DFT results

When Ni2B in #140 (at 8 GPa) is calculated with LDA, the average volume per atom is 8 Å³/atom. Measurements on Ni2B (I4/mcm) at ambient pressure find a volume of 8.82 Å³/atom (diffraction).